Compound	Space group	System	lab value	Theory	Result
LTO lanthanum copper oxide	-	transition: Néel	-	r2SCAN linear response	Curie-Weiss temperature from linear response -222 K; energy width of the spin-wave dispersion from a linear-response (LR) calculation 495 meV; magnon velocity from linear response 167.5 km/s
CrBO3	Pnma	double counting: following, kelvin: 600	-	PBEsol+DMFT at 600 K	magnetic-ion contribution to the states at the poorer edge of the DMFT gap (0 if there is no gap or a wide band sets it) 81 %
NbSrN2	P4/nmm, #129	-	-	a learned potential, on a structure that the potential relaxed and DFT didn't	volume after relaxation with a machine-learning interatomic potential instead of DFT 15.67 Å³/atom; MLIP formation energy (MLIP-relaxed structure, no DFT relaxation) -1.022 eV atom⁻¹; MLIP energy above competing phases (MLIP-relaxed structure, no DFT relaxation) 165 meV/atom
Ga3Sc	Pmmn, #59	-	-	DFT (r2SCAN)	heat of formation -0.41 eV atom⁻¹
K3Fe2O3(PO4)	P1	-	-	DFT-PBE	net spin moment 0.00 Bohr magnetons per atom
B1 lithium bromide	-	-	band gap = 7.6 eV, density = 3.464 g/cm³ (NaCl structure)	hybrid DFT (HSE06)	calculated lowest direct bandgap 6.21 eV; theoretical density 3.50 g cm⁻³; decomposition energy (negative if stable) 27 meV/atom
lutetium oxide bromide	Pnma, #62	-	-	hybrid DFT (HSE06)	calculated band gap 5.54 eV
cubic lead hafnium oxide	Pm-3m, #221	-	PbHfO3 (perovskite, Pbam): band gap = 3.4 eV (optical measurement)	hybrid DFT (HSE06)	calculated lowest direct bandgap 3.50 eV; theoretical density 10.21 g cm⁻³; decomposition energy (negative if stable) 79 meV/atom
Mn3O2Cl2	R-3m	-	-	r2SCAN+rVV10	volume per atom 14.8 Å³/atom
Fe2CuNaS4	P21/m, #11	-	-	DFT (r2SCAN)	theoretical density 3.26 g cm⁻³; decomposition energy (negative if stable) 20 meV/atom; atomization energy per atom 3.97 eV atom⁻¹
Zn2Rh2Ac	I4/mmm, #139	-	-	DFT-PBE	theoretical density 9.49 g cm⁻³; decomposition energy (negative if stable) -19 meV/atom; atomization energy per atom 3.99 eV atom⁻¹; total DOS at the Fermi energy 0.38 per eV per atom
Zr3N3SeCl	R-3m	-	-	r2SCAN+rVV10	theoretical density 5.58 g cm⁻³; decomposition energy (negative if stable) 1 meV/atom; atomization energy per atom 6.58 eV atom⁻¹
manganese monoselenide	P4/nmm, #129	-	MnSe (Fm-3m): density = 5.45 g/cm³, cohesive energy = 680 kJ/mol (heats of formation)	r2SCAN+rVV10	theoretical density 4.80 g cm⁻³; decomposition energy (negative if stable) 54 meV/atom; atomization energy per atom 3.96 eV atom⁻¹
Mn2Sr4O7	C2/m, #12	-	-	r2SCAN+U	net spin moment 0.00 Bohr magnetons per atom
MnCr2O8	P-1	element: Li	-	the filling of voids (a learned potential's choice of filling)	lithium uptake in atoms per formula unit 1
PbV3O10P	Pna21, #33	-	-	r2SCAN+U	theoretical density 4.11 g cm⁻³; decomposition energy (negative if stable) 28 meV/atom
Cd4RbAs3	P4/mmm, #123	-	-	r2SCAN+rVV10	decomposition energy (negative if stable) 6 meV/atom
CuBaP	P63/mmc, #194	-	-	DFT (r2SCAN)	B0 64 GPa
Bi4GeTe7	P-3m1, #164	-	band gap = 0.21 eV (electrical resistivity)	hybrid DFT (HSE06)	calculated lowest direct bandgap 0.80 eV
CrV2O5	Cmc21	-	-	r2SCAN+U	heat of formation -2.43 eV atom⁻¹
sodium aluminium hydride	I-4, #82	-	NaAlH4 (phase not stated): density = 1.28 g/cm³ (experimental density, tetragonal)	DFT-PBE	theoretical density 0.62 g cm⁻³; atomization energy per atom 2.37 eV atom⁻¹
KAg2PS4	I-42m	-	-	DFT (r2SCAN)	heat of formation -0.60 eV atom⁻¹
KSnP	P63mc	-	-	DFT-PBE	heat of formation -0.38 eV atom⁻¹
Na2GeB3	R-3m, #166	-	-	DFT (r2SCAN)	calculated band gap 1.36 eV